First-principles data

orthorhombic Pb2ZrHfO6 (Pmm2, no. 25), +1% biaxial strain in the (001) plane; MACE-MPA-0 (machine-learned potential); V/N: 15.0 Å^3/atom
rhombohedral Rb4Fe3HgF12 (R-3m, no. 166); PBE+U; magnetization M: 0.60 μB/atom
BaSrTi2O6 (I4mm); mBJ (remark: doubtful: the cell's symmetry or starting geometry may have kept it from a lower structure); calculated bandgap energy: 2.78 eV; vs expt.: Ba0.5Sr0.5TiO3 (alloy, Pm-3m): optical gap 3.96 eV (film)
β-LiAl, +1.5% biaxial strain in the (001) plane, other dimensions held; PBEsol; lowest Γ-point phonon frequency excluding acoustic modes (imaginary reported as negative): 258.8 cm^-1
cubic NiSi2 (Fm-3m, no. 225); PBE; elastic constant C44: 70.00 GPa
SnGeC (Imm2); r2SCAN; density: 6.472 g/cm^3; average nearest-neighbor distance ⟨dNN⟩: 2.162 angstrom; unit cell dimension a: 3.273 angstrom; b-axis lattice constant: 12.21 angstrom; c: 5.224 angstrom; ⟨d⟩ from the C site to its 4 NNs: 2.089 angstrom
hexagonal ZrNiAl (P-62m, no. 189); PBEsol (remark: doubtful: it includes the strain energy of another functional's geometry); heat of formation: -0.65 eV per atom
Ta4C5 (I4/m); SevenNet-l3i5 (machine-learned potential); V/N: 12.2 Å^3/atom
tetragonal MnFe5Ni6 (P4/mmm, no. 123), -2% biaxial strain in the (001) plane; PBEsol; strain component in the direction normal to (001): 1.869 %
hexagonal InTe (P6_3/mmc, no. 194); LDA (remark: without LO-TO splitting); ω_max(Γ): 214 cm^-1
monoclinic Mg2GeSnN4 (Pc, no. 7), +2% biaxial strain in the (001) plane, other dimensions held; HSE06@PBE; calculated minimum direct energy gap: 2.525 eV
hexagonal WMo3Se4Te4 (P-6m2, no. 187); rev-vdW-DF2; unit cell dimension a: 3.419 angstrom; c: 27.08 angstrom; density: 7.864 g/cm^3; average nearest-neighbor distance ⟨dNN⟩: 2.627 angstrom; minimum first-shell coordination distance d_min of Se: 2.556 angstrom; longest Se–neighbour distance in the first coordination sphere: 2.565 angstrom
tetragonal NbAs (I4_1md, no. 109), on the lattice of NbP; PET-OMAD-S (machine-learned potential); bulk modulus: 251 GPa; vs expt.: NbAs (tetragonal, I41md): bulk modulus 179.6 GPa (powder, 300 K, high-pressure XRD)
cubic CaZrO3 (Pm-3m, no. 221), at 3 GPa; LDA; conduction-band effective mass: 0.48 m_0
HfZrTi2O8 (C2/m), +1% biaxial strain in the (100) plane; PBE; calculated minimum direct energy gap: 2.186 eV
monoclinic In3GaN4 (Cm, no. 8), +2.4% biaxial strain in the (100) plane; PBEsol; longest Ga–neighbour distance in the first coordination sphere: 2.070 angstrom; strain component in the direction normal to (100): -1.717 %
monoclinic HfSi3O8 (P2, no. 3), +1.5% biaxial strain in the (001) plane; PBE (remark: doubtful); directionally averaged hole effective mass (harmonic mean): 2.201 m_0; strain energy: 5.752 meV/atom
In2GeGa2Te5 (R3m), -1% biaxial strain in the (0001) plane; PBEsol; strain component in the direction normal to (0001): 1.159 %
hexagonal Ca5ZnO6 (P-6m2, no. 187), +1.5% biaxial strain in the (0001) plane; r2SCAN; strain component in the direction normal to (0001): -0.771 %
rhombohedral CdSiN2 (R3m, no. 160); MACE-MPA-0 (machine-learned potential); V/N: 12.6 Å^3/atom
orthorhombic V9CrO15F5 (Amm2, no. 38); PBE+U; magnetization M: 0.53 μB/atom
tetragonal ZrWO5 (I4mm, no. 107); HSE06@PBE; calculated bandgap energy: 3.19 eV
HfTiSe4, sheet, +2% uniaxial strain along a shortest lattice vector; PBE (remark: doubtful); D(E) averaged from about 0.2 eV below to about 0.2 eV above EF: 0.119 states/eV per atom
AgCuO (P4322); r2SCAN; density: 6.739 g/cm^3; average nearest-neighbor distance ⟨dNN⟩: 1.913 angstrom; unit cell dimension a: 4.428 angstrom; c: 9.423 angstrom; ⟨d⟩ from the Ag site to its 2 NNs: 2.112 angstrom
3C-SiC (F-43m, no. 216), +1% biaxial strain in the (001) plane, other dimensions held; GW (G₀W₀@PBE); calculated bandgap energy: 2.13 eV; vs expt.: unstrained SiC (β, sphalerite, F-43m): band gap 2.3 eV (298 K)
orthorhombic HfGeSi2O8 (Imm2, no. 44); vdW-DF-cx; calculated minimum direct energy gap: 2.812 eV
SmPd2Al2 (I4/mmm); SevenNet-0 (machine-learned potential) (remark: doubtful: it relaxed to a cell whose proportions differ from the given one's by over 8%); lowest Γ-point phonon frequency excluding acoustic modes (imaginary reported as negative): 84.50 cm^-1
spinel HgCr2S4; PBE; largest single-site spin moment (m_max): 2.738 μB; vs expt.: ordered moment 2.71 μB (for Cr, 4.2 K)
orthorhombic K4Cl3Br (Pmmm, no. 47), -2.4% biaxial strain in the (010) plane; LDA; directionally averaged hole effective mass (harmonic mean): 0.853 m_0; strain energy: 5.316 meV/atom; ⟨σ∥⟩ (tension positive): -1.441 GPa
VMoC (P3m1), +0.5% biaxial strain in the (11-20) plane; PBE; D(E) averaged from about 0.2 eV below to about 0.2 eV above EF: 0.499 states/eV per atom; Fermi-surface average of vF: 4.502 10⁵ m/s; strain energy: 0.941 meV/atom; ⟨σ∥⟩ (tension positive): 2.650 GPa
rhombohedral ScInN2 (R-3m, no. 166), +4.5% uniaxial strain along [1-100]; PBE; strain averaged over the two transverse directions: -0.901 %
CuAu-ordered GaAlN2; PBE; calculated minimum direct energy gap: 2.663 eV